First-principles data

rhombohedral NaAuH2 [R-3m, no. 166] by PBEsol => atomic volume 14 Å³ per atom
tetragonal Y2CuGa [P4/mmm, no. 123] by PBEsol => compression modulus 74 GPa
Zn4Se3Te [Cm] by r²SCAN => formation energy from the elements -0.8 eV atom⁻¹
trigonal K2CdSnBi2 [P3m1, no. 156] by r²SCAN => atomic volume 41 Å³ per atom
hexagonal MoTe2 [P-6m2, no. 187], (0001) in-plane biaxial strain of +1% by RS-DDH => calculated direct gap E_g,dir 1.325 eV; vs experimental value: unstrained MoTe2 (P63/mmc): smallest direct gap = 1.06 eV (spectroscopic ellipsometry)
TiRuAl2 [F-43m] by LDA => atomic volume 14 Å³ per atom
trigonal Cd2SeTe [P3m1, no. 156] by PBEsol => lowest zone-center optical phonon frequency (negative if imaginary) 19.01 1/cm
rhombohedral Sc2In2S [R-3m, no. 166] by HISS => calculated band gap 0.0 eV
monoclinic MnFePt4Ni4 [P2/m, no. 10] by r2SCAN+rVV10 (remark: not the ground state) => calculated band gap 0.0 eV
orthorhombic K5H4F [Immm, no. 71] by r2SCANh => calculated direct gap E_g,dir 4.818 eV
orthorhombic CsYHgSe3 [Cmcm, no. 63] by r2SCAN50 => atomic volume 31 Å³ per atom; vs experimental value: volume = 30.65 Å³/atom (153 K, diffraction)
orthorhombic ZnSiN2 by vdW-DF-cx => atomic volume 10 Å³ per atom
tetragonal LaTaNbAu2 [I-4m2, no. 119] by r²SCAN => mean nearest-neighbor separation 2.884 Å, lattice constant a 3.965 Å, c-axis length 13.92 Å, ⟨d_NN⟩ (Au site, 5-fold coordination) 2.856 Å
A-type Y2O3, +2.25% axial strain along [1-100] at fixed cross-section by WC => calculated band gap 4.0 eV; vs experimental value: unstrained Y2O3 (Ia-3): band gap = 5.6 eV (approximate value)
trigonal TaNbVN3 [P3, no. 143] by PET-OMat-S (machine-learned potential) => C44 143.4 GPa, Hill-averaged Poisson ratio 0.283, polycrystalline longitudinal elastic wave velocity v_l 7.109 km/s, speed of sound (shear waves, polycrystal) 3.908 km/s, θ_D from elastic constants 585.4 K
tetragonal Li2LaAlO4 [I-42m, no. 121], (110) in-plane biaxial strain of +2.4% by MACE-MPA-0 (machine-learned potential) => E_strained − E_unstrained 5.658 meV/atom, average in-plane stress (tensile positive) 3.090 GPa
tetragonal ScAuAg2 [P4mm, no. 99] by r2SCAN+SOC => formation energy from the elements -0.4 eV atom⁻¹
Li6NCl3 [P-3m1] by TPSS => atomic volume 14 Å³ per atom
Nb4PdAg [Cmmm] by HSE06 (remark: without LO-TO splitting) => highest Γ-point phonon frequency 264 1/cm
rhombohedral WNbMo3 [R3m, no. 160] by LDA (VWN) => electronic density of states near the Fermi level (within about 0.2 eV) 0.453 states/eV per atom
diamond cubic Sn, -3% axial strain along [110] at fixed cross-section by GFN1-xTB (tight binding) => E_strained − E_unstrained 8.767 meV/atom, applied uniaxial stress (σ > 0 for tension) -2.774 GPa
hexagonal Mn2Ge [P63/mmc, no. 194], (0001) in-plane biaxial strain of -1% by PBEsol => lowest zone-center optical phonon frequency (negative if imaginary) -90.10 1/cm
NaCl-type MgSe, (110) in-plane biaxial strain of +3% by HSE06 => calculated band gap 2.4 eV; vs experimental value: unstrained MgSe (zinc blende, F-43m): band gap = 4.05 eV (300 K)
monoclinic In4AlAs2NSb2 [Cm, no. 8] by LDA (remark: doubtful: it includes the strain energy of another functional's geometry) => formation energy from the elements -0.1 eV atom⁻¹